Computed values

SnAg5P2Se8 [No. 1], middle dopant pair | r²SCAN | calculated widest band gap in the vicinity of the Fermi level: 1.200 eV | calculated energy gap between occupied and unoccupied states: 1.200 eV
CaHSBr [No. 186], Se-on-Br substitution, 1 in every 18 substituted | B3LYP | calculated widest band gap in the vicinity of the Fermi level: 3.063 eV | calculated energy gap between occupied and unoccupied states: 2.045 eV | total magnetization of the cell: 1 μB
WHfO5 [No. 12], neutral O vacancy (next to 2 Hf and 1 W), 28-atom supercell | PBEsol | calculated widest band gap in the vicinity of the Fermi level: 1.454 eV | calculated energy gap between occupied and unoccupied states: 0.392 eV
wurtzite-stannite Cu2CdGeS4 [Pmn21], Hg substituting for Cd, 12.5% Hg | HSE06 | calculated widest band gap in the vicinity of the Fermi level: 1.637 eV | calculated energy gap between occupied and unoccupied states: 1.637 eV [measured: undoped Cu2CdGeS4 (Pmn21): band gap 2.04 eV (powder, external quantum efficiency edge)]
Rh5Nb4As5 [No. 82], Se-on-As substitution (8-fold site), 1 in every 15 substituted | r²SCAN | calculated widest band gap in the vicinity of the Fermi level: 0.997 eV | calculated energy gap between occupied and unoccupied states: 0.000 eV
SrTaNO2 [I4cm], Y substituting for Sr, 1 in 8 | r²SCAN | calculated widest band gap in the vicinity of the Fermi level: 1.766 eV | calculated energy gap between occupied and unoccupied states: 0.000 eV [measured: undoped SrTaNO2 (I4/mcm): optical gap 2.1 eV (powder, diffuse reflectance onset)]
barium dibromide [No. 157], neutral interstitial H, 27-atom supercell | HSE06 | calculated widest band gap in the vicinity of the Fermi level: 2.595 eV | calculated energy gap between occupied and unoccupied states: 2.595 eV | total magnetization of the cell: 1 μB | largest local magnetic moment (spin contribution): 0.255 μB
Cd5MgS4Te2 [No. 8], neutral Te interstitial, 36-atom supercell | r²SCAN | calculated widest band gap in the vicinity of the Fermi level: 1.149 eV | calculated energy gap between occupied and unoccupied states: 1.149 eV
BeTe [F-43m], Fe substituting for Be, 1 in 16 | HSE06 (remark: doubtful) | calculated widest band gap in the vicinity of the Fermi level: 1.205 eV [measured: undoped BeTe (zinc blende, F-43m): band gap 2.8 eV (300 K, indirect, optical reflection)]
InGa3Se3S, neutral Se vacancy (next to 3 Ga) in a sheet, 48-atom cell | HISS | calculated widest band gap in the vicinity of the Fermi level: 1.805 eV | calculated energy gap between occupied and unoccupied states: 1.805 eV
Bi2Ba2Se5 [No. 164] | r2SCAN+D3(BJ) | calculated widest band gap in the vicinity of the Fermi level: 0.798 eV | calculated energy gap between occupied and unoccupied states: 0.798 eV
AlGa4InSb6 [No. 3] | HSE06 | calculated widest band gap in the vicinity of the Fermi level: 0.858 eV | calculated energy gap between occupied and unoccupied states: 0.858 eV